First-principles data

1. MoPt2Si2Ge [Pmc21], (110) surface, 9.8 Å film: PBEsol N(E) within ~0.2 eV of EF 0.387 states/eV per atom
2. W5Ag3 (100) surface [Immm, orthorhombic], 8.3 Å thin film: HSE06 N(E) within ~0.2 eV of EF 0.603 states/eV per atom
3. RuGeSi (001) surface [P4/nmm, tetragonal], 5.4 Å thin film: vdW-DF2 N(E) within ~0.2 eV of EF 0.517 states/eV per atom
4. Mg4IrCu2 [R-3m, rhombohedral]: r2SCAN+SOC N(E) within ~0.2 eV of EF 0.427 states/eV per atom
5. SrCaNi3 (11-20) surface [P3m1, trigonal], 6.0 Å thin film: PBEsol N(E) within ~0.2 eV of EF 1.157 states/eV per atom, spin polarization near the Fermi level -25.11 %, largest single-site spin moment (m_max) 0.390 μB
6. Ni3Ga2Al (10-10) surface [P-3m1, trigonal], 10.5 Å thin film: PBEsol N(E) within ~0.2 eV of EF 0.518 states/eV per atom
7. CrFe2Al [P4/mmm, tetragonal]: r2SCAN N(E) within ~0.2 eV of EF 0.582 states/eV per atom, average Fermi velocity 2.348 10⁵ m/s, spin polarization near the Fermi level 88.83 %, largest single-site spin moment (m_max) 1.564 μB
8. UAsS [I4/mmm]: r2SCAN N(E) within ~0.2 eV of EF 0.785 states/eV per atom, spin polarization near the Fermi level 81.79 %, largest single-site spin moment (m_max) 2.396 μB [measured: UAsS (P4/nmm): ordered moment = 1.24 μB (for U, 4 K, neutron powder diffraction)]
9. Mn2Rh6B (111) surface [Fm-3m, cubic], 8.9 Å thin film: r2SCAN N(E) within ~0.2 eV of EF 0.807 states/eV per atom, spin polarization near the Fermi level 14.60 %, largest single-site spin moment (m_max) 4.389 μB
10. CuPd6AuSn4 [P-3m1], (10-10) surface, 3.9 Å film: HSE06 N(E) within ~0.2 eV of EF 0.392 states/eV per atom
11. CeTeCl, (001) film, about 8 Å thick: TASK N(E) within ~0.2 eV of EF 1.778 states/eV per atom, spin polarization near the Fermi level 100 %, largest single-site spin moment (m_max) 1.039 μB
12. RuIrPd (11-20) surface [P3m1, trigonal], 5.4 Å thin film: PBEsol N(E) within ~0.2 eV of EF 1.366 states/eV per atom
13. CoNiCu3 (11-20) surface [R3m, rhombohedral], 6.2 Å thin film: AM05 N(E) within ~0.2 eV of EF 0.933 states/eV per atom, spin polarization near the Fermi level -52.67 %, largest single-site spin moment (m_max) 1.859 μB
14. Ti2VSn (110) surface [P4/mmm, tetragonal], 11.7 Å thin film: HSE03 N(E) within ~0.2 eV of EF 0.799 states/eV per atom
15. VNiGa (11-20) surface [P63/mmc, hexagonal], 8.2 Å thin film: LDA N(E) within ~0.2 eV of EF 0.835 states/eV per atom
16. Au4ZnGe (010) surface [Fddd, orthorhombic], 6.7 Å thin film: vdW-DF2 N(E) within ~0.2 eV of EF 0.463 states/eV per atom